Computed values

| compound | space group | case | functional | remark | result | observed |
|---|---|---|---|---|---|---|
| YSc4InN6 | Pm | - | HSE06 | - | computed widest gap near the Fermi level 1.569 eV; computed gap between filled and empty levels 1.569 eV | - |
| rhombohedral dibismuth triselenide | - | substitutional Lu on the Bi site (Lu_Bi), 1 in 14 | HSE06+D3(BJ) | - | computed widest gap near the Fermi level 1.057 eV; computed gap between filled and empty levels 1.057 eV | undoped Bi2Se3 (R-3m): optical gap 0.29 eV (295 K, onset of interband absorption in infrared transmittance) |
| Rb2H2SeO2Cl4 | Cmc21 | S substituting for O (3-fold site), 1 in 8 | HSE06 | - | computed widest gap near the Fermi level 3.393 eV; computed gap between filled and empty levels 3.393 eV | - |
| Ba1 H2 Ni3 O10 V2 | R-3m | substitutional Fe on the Ni site (Fe_Ni), 1 in 6 | HISS | not the ground state | computed widest gap near the Fermi level 3.592 eV; computed gap between filled and empty levels 3.592 eV; net spin moment of the cell 14 μB; largest spin moment on one atom 3.514 μB | - |
| O7 V2 Y2 | C2/m | substitutional N on the O site (N_O) (site 3 of 3), 1 in 21 | HSE06 | doubtful | computed widest gap near the Fermi level 1.411 eV | - |
| KAlS2 | C2/c | neutral K vacancy, 32-atom cell | PBEsol | - | computed widest gap near the Fermi level 3.510 eV; computed gap between filled and empty levels 0.000 eV | - |
| Mo1 O6 W1 | P4mm | - | LAK | - | computed widest gap near the Fermi level 0.635 eV; computed gap between filled and empty levels 0.635 eV | - |
| Cd2 S2 Se1 Zn1 | P1 | - | AM05 | - | computed widest gap near the Fermi level 0.807 eV; computed gap between filled and empty levels 0.807 eV | - |